DFT results

Q: What does PBE give for TaNbCo$_{4}$ [F-43m, cubic] (uniaxial [001] strain of -1.6%)?
A: The net magnetization is 0.2 Bohr magnetons per atom.

Q: What does PW91 give for HfCo$_{2}$Cu [P3m1, trigonal] (remark: doubtful: it includes the strain energy of another functional's geometry)?
A: The formation energy from the elements is 0.3 eV/atom.

Q: What does r2SCAN give for Pb$_{2}$ZrTiO$_{6}$ [P4/mmm, tetragonal]?
A: The harmonic average of the effective mass of holes over crystal directions is 0.462 m₀.

Q: What does WC give for zircon-type ScAsO$_{4}$ (remark: doubtful: it includes the strain energy of another functional's geometry)?
A: The formation energy from the elements is -2.3 eV/atom.

Task: estimate the GFN1-xTB (tight binding) result for HfTi$_{3}$O$_{8}$ [Cm, monoclinic] (ε$_{biax}$ = +2% in the (100) plane).
Answer: theoretical direct band gap 1.834 eV

Q: What does mBJ give for rhombohedral YOF [R-3m] (+2.4% biaxial strain in the (0001) plane)?
A: The theoretical band-gap energy is 6.5 eV.
Experiment gives unstrained YOF (R-3m) a band gap of 7.2 eV (powder).

Q: What does GFN1-xTB (tight binding) give for 21R-SiC?
A: The volume is 11 Å^3/atom.
When SiC (P3m1) is measured, the volume is 10.33 Å³/atom (diffraction).

Q: What does HSE06 give for a sheet of CoNbS4 (+1% uniaxial strain along a shortest lattice vector) (remark: doubtful: the step to a band edge, which was taken from another method's bands, may not hold here)?
A: The theoretical band-gap energy is 1.1 eV.

Task: estimate the SCAN result for orthorhombic ordered TaW0.5Mo0.5P2 [Pmm2] (uniaxially strained by +0.5% along [100]).
Answer: electronic density of states near the Fermi level (within about 0.2 eV) 0.429 states/eV per atom

Task: estimate the r2SCAN result for B$_{2}$AlAsSb$_{2}$ [P3m1, trigonal].
Answer: theoretical band-gap energy 0.8 eV

Q: What does PBE give for MnGa$_{4}$ [Im-3m, cubic]?
A: The unit cell dimension a is 5.616 Å, the density is 6.260 g/cm3, the average nearest-neighbor distance is 2.432 Å, the shortest Mn–neighbor distance in the first coordination shell is 2.432 Å and the longest Mn–X distance (X = first-shell neighbor) is 2.432 Å.
As measured, it has a = 5.596 Å (cubic PtHg4 type, 300 K, powder X-ray diffraction).

Task: estimate the PBEsol result for Ga$_{2}$NSb [Cm, monoclinic].
Answer: formation energy from the elements 0.0 eV/atom